{"formula": "zinc-blende beryllium polonide", "sg": "F-43m, no. 216", "xc": "r²SCAN+rVV10", "elongation of the equilibrium shape": 1, "flatness of the equilibrium shape": 1, "share of the equilibrium shape on its main form of face [%]": 100, "mean surface energy of the equilibrium shape [J/m²]": 0.482, "formation energy of a 5 nm particle [eV per atom]": -0.017, "sphericity of the equilibrium shape": 0.90}
{"formula": "anti-Ruddlesden-Popper Sr4P2O", "sg": "I4/mmm, no. 139", "xc": "HSE", "calculated least direct gap [eV]": 1.98}
{"formula": "orthorhombic Sr3Hg3Sn2", "sg": "Cmcm, no. 63", "xc": "r²SCAN", "density [g/cm³]": 7.57, "energy above competing phases [meV/atom]": 27, "cohesive energy [eV/atom]": 2.29, "states at Fermi level [per eV per atom]": 0.38}
{"formula": "wurtsalt ZnZrN2", "sg": "P3m1, no. 156", "xc": "DD-RSH-CAM with spin-orbit coupling", "calculated excess of the least direct gap over the band gap by DD-RSH-CAM [eV]": 0.66}
{"formula": "(0001) hexagonal Ir2PbSn2 surface", "sg": "P63/mmc, no. 194", "xc": "r²SCAN", "surface energy [J/m²]": 0.89}
{"formula": "AgZn2AlO4", "sg": "I-42m", "xc": "r²SCANh", "energy of formation [eV per atom]": -1.85}
{"formula": "HfGeO4", "sg": "I41/a", "case": "(001) surface", "xc": "band alignment in G0W0 (on r²SCAN's bands)", "ionisation energy by G0W0 [eV]": 9.38, "electron affinity by G0W0 [eV]": 2.51, "margin for making hydrogen at pH 7 by G0W0 [eV]": 1.52, "margin for making oxygen at pH 7 by G0W0 [eV]": 4.12, "limiting margin for splitting neutral water by G0W0 at the most stable face [eV]": 1.52}
{"formula": "(11-20) rhombohedral Zn2InGaO5 surface", "sg": "R3m, no. 160", "xc": "r²SCAN", "adsorption energy of CO on a metal or metalloid ion [eV]": -0.48}
{"formula": "orthorhombic germanium selenide (GeSe)", "sg": "Cmcm, no. 63", "xc": "r²SCAN+rVV10", "volume [Å³ per atom]": 26.2, "expt.": "GeSe (Pnma): volume = 22.91 Å³/atom (diffraction)"}
{"formula": "(0001) hexagonal TcIr3 surface", "sg": "P63/mmc, no. 194", "xc": "the study of adsorption in BEEF-vdW (on RPBE's structures)", "spread of the adsorption energy of O over BEEF-vdW's ensemble [eV]": 0.32, "spread of the adsorption energy of CO over BEEF-vdW's ensemble [eV]": 0.12, "spread of the adsorption energy of O less that of CO over BEEF-vdW's ensemble [eV]": 0.40}
{"formula": "hexagonal BaPt3Ag2", "sg": "P6/mmm, no. 191", "xc": "r²SCAN", "volume [Å³ per atom]": 20.2}
{"formula": "scheelite-type zirconium silicate", "xc": "r²SCAN", "energy of formation [eV per atom]": -3.36, "expt.": "ZrSiO4 (phase not stated): formation enthalpy = -2034.7 kJ/mol (298 K)"}